Calculated properties

crystal	symmetry	system	theory	remark	result	expt.
Cu2F7FeIn	Imma	-	PBE+U	-	maximum spin magnetic moment on a single atom 3.780 μB	-
Ba4NbO16V6	I-43m	-	PBE+U	-	maximum spin magnetic moment on a single atom 1.770 μB	-
VRuP6	P-1	-	PBE	-	maximum spin magnetic moment on a single atom 1.250 μB	-
F8Li2MnTi	I-4	-	PBE+U	-	maximum spin magnetic moment on a single atom 4.680 μB	-
CeO	R3m	external pressure of 9 GPa	PBE+D3(BJ)	not the ground state	maximum spin magnetic moment on a single atom 0.561 μB	-
FeO3Zr	R-3	-	r2SCAN	-	maximum spin magnetic moment on a single atom 3.670 μB	-
GaGd3S7Zn	P6_3	-	PBE+U	-	maximum spin magnetic moment on a single atom 6.860 μB	-
MnO4Sn	Cmmm	-	LDA+U	-	maximum spin magnetic moment on a single atom 2.949 μB	-
NiV2O6	P-1	-	r2SCAN	-	maximum spin magnetic moment on a single atom 1.650 μB	-
rutile F2Fe	P4_2/mnm	-	PBE+D2	-	maximum spin magnetic moment on a single atom 3.321 μB	ordered moment = 4 μB (for Fe, 23 K)
Sc6Co7Al16	Fm-3m	-	PBE	-	maximum spin magnetic moment on a single atom 0.000 μB	-
Eu2Si3Zn5	P4mm	-	PBE+U	-	maximum spin magnetic moment on a single atom 6.720 μB	-
MnTi2SnO6	R3	-	WC	-	maximum spin magnetic moment on a single atom 4.085 μB	-
Cl3Mn2N3Sc2	P-6m2	-	HSEsol	-	maximum spin magnetic moment on a single atom 3.890 μB	-
corundum O3V2	-	-	PBEsol+U	-	maximum spin magnetic moment on a single atom 1.840 μB	ordered moment = 1.2 μB (for V)
CeCu2Ge2	I4/mmm	-	PBE	-	maximum spin magnetic moment on a single atom 0.597 μB	ordered moment = 0.77 μB (polycrystal, for Ce, 1.5 K, neutron powder diffraction)
MnSe	R-3m	-	PBE	-	maximum spin magnetic moment on a single atom 4.056 μB	-
Cl3Cr	-	ultrathin sheet	HSE06	-	maximum spin magnetic moment on a single atom 2.750 μB	-
Br3Cr	R-3	-	vdW-DF2	-	maximum spin magnetic moment on a single atom 2.890 μB	ordered moment = 2.83 μB (rhombohedral BiI3 type, for Cr, polarized neutron diffraction)
Gd2OSe2	Pnma	-	PBEsol	-	maximum spin magnetic moment on a single atom 6.777 μB	-
KNiO9P3	R3	+1.5% (11-20) biaxial strain, out-of-plane dimension fixed	PBE	-	maximum spin magnetic moment on a single atom 1.660 μB; strain energy E_s 1.287 meV per atom; mean biaxial stress (tension positive) 1.276 GPa	-
Co3Cr3O8	R-3m	-	PBE+U	-	maximum spin magnetic moment on a single atom 2.920 μB	-
CsLiCoF4	P4/mmm	at 3 GPa	r²SCAN+rVV10	-	maximum spin magnetic moment on a single atom 2.506 μB	-
ReTe4Ti	P-6m2	-	r2SCAN	doubtful	maximum spin magnetic moment on a single atom 0.802 μB	-
RbKDy2S4	C2/m	-3% biaxial strain in the (001) plane	HSE06	-	maximum spin magnetic moment on a single atom 4.991 μB	-
GdO3Sc	P3m1	-	revPBE	-	maximum spin magnetic moment on a single atom 6.950 μB	-
NbNiV	Amm2	-	PBE	-	maximum spin magnetic moment on a single atom 0.000 μB	-
MnFe2Al	I4/mmm	+0.75% biaxial strain in the (100) plane	PBE	-	maximum spin magnetic moment on a single atom 2.122 μB	-
Mn6O7Rb2	P4_2/mnm	-	r2SCAN	-	maximum spin magnetic moment on a single atom 4.460 μB	-
FeNaO6Y2	R-3	-	PBEsol	-	maximum spin magnetic moment on a single atom 2.333 μB	-
IrMn	P4/mmm	-1.5% [110] uniaxial strain	LAK	doubtful	maximum spin magnetic moment on a single atom 3.225 μB	-
Cl2CuFV	C2/m	external pressure of 3 GPa	HSE06	-	maximum spin magnetic moment on a single atom 2.629 μB	-